Crystal  Symmetry  Case  Functional  Remark  Result  experiment
BaGeAs₂O₈  C2/m, #12  -  HSE06 hybrid DFT  -  V/N 14.2 Å3/atom  -
In  I4/mmm  +1% uniaxial strain along [001]  r2SCAN meta-GGA  -  calculated band gap E_g 0.00 eV  unstrained In (I4/mmm): band gap 0 eV (a metal, no gap)
TaW₂Cr  Imm2, #44  -  optPBE-vdW  -  mean density of states in a window of roughly ±0.2 eV centred on E_F 0.452 states/eV per atom; average Fermi velocity 6.384 10⁵ m/s  -
KNa₂Au₃SbP  R3m, #160  +1.6% (0001) biaxial strain  DFT (PBEsol)  -  V/N 24.8 Å3/atom  -
hcp Ba  -  initial structure: hcp  r2SCAN meta-GGA  doubtful  average Fermi velocity 2.397 10⁵ m/s  -
MgHgS₂  R3̄m, #166  -0.5% (0001) biaxial strain  WC  -  V/N 23.6 Å3/atom  -
HfTiAsP  P6₃mc, #186  -  DFT-LDA  -  mean density of states in a window of roughly ±0.2 eV centred on E_F 0.312 states/eV per atom  -
Pt₃Al  Fm3̄m, #225  -  DFT (PBEsol)  -  mean density of states in a window of roughly ±0.2 eV centred on E_F 0.576 states/eV per atom; average Fermi velocity 4.246 10⁵ m/s  -